First-principles data

Al2 As1 Ga2 Sb3 (space group Fmm2, orthorhombic), Amm2 order by rSCAN (remark: doubtful: it includes the strain energy of another functional's geometry) → enthalpy of formation -0.3 eV atom⁻¹
Rh2Au4In7Sn (space group Pm) by HSE06 → enthalpy of formation -0.3 eV atom⁻¹
TiPtRu2 intermetallic (space group P2_1/m, monoclinic) by BEEF-vdW (remark: doubtful: it includes the strain energy of another functional's geometry) → enthalpy of formation -0.4 eV atom⁻¹
F1 H4 Na5 (space group R-3m, rhombohedral) by PBEsol → enthalpy of formation -0.7 eV atom⁻¹
MgCd3O4 (space group Cmmm), Immm order by SevenNet-0 (machine-learned potential) → enthalpy of formation -1.4 eV atom⁻¹
As2 Ga1 In3 P2 (space group Cmm2, orthorhombic) by HSE06 → enthalpy of formation -0.4 eV atom⁻¹
C9H5N (space group P-1, triclinic) by r²SCAN+D3(BJ) → enthalpy of formation 0.3 eV atom⁻¹
Ba1 O11 Sb2 Ta2 (space group Cm, monoclinic) by PBEsol → enthalpy of formation -2.2 eV atom⁻¹
C10H8 (space group P2_1/c, monoclinic) by r²SCAN+D3(BJ)-ATM → enthalpy of formation -0.1 eV atom⁻¹ [experimental value: formation enthalpy = 78.53 kJ/mol, or 0.04522 eV/atom (298.15 K, combustion calorimetry)]
Mo2 Nb2 S7 Se1 (space group P3m1, trigonal) by r²SCAN+rVV10 (remark: doubtful: it includes the strain energy of another functional's geometry) → enthalpy of formation -1.1 eV atom⁻¹
C2 S5 Se1 Tl4 (space group C2, monoclinic) by PBEsol → enthalpy of formation 0.0 eV atom⁻¹
Tb3ZrP4 (space group Cmmm) by PET-OMat-S (machine-learned potential) → enthalpy of formation -1.6 eV atom⁻¹
Hf5Ni3 (space group P4/mmm) by SevenNet-0 (machine-learned potential) → enthalpy of formation -0.4 eV atom⁻¹
Mo3Cd intermetallic (space group Pm-3n, cubic) by HSE06 → enthalpy of formation 0.4 eV atom⁻¹
lead mercury telluride (PbHg3Te4) (space group P-43m, cubic) by MACE-MPA-0 (machine-learned potential) → enthalpy of formation -0.2 eV atom⁻¹
Ba1 O6 Sn1 Ti1 Zr1 (space group P4mm, tetragonal) by PBEsol → enthalpy of formation -2.8 eV atom⁻¹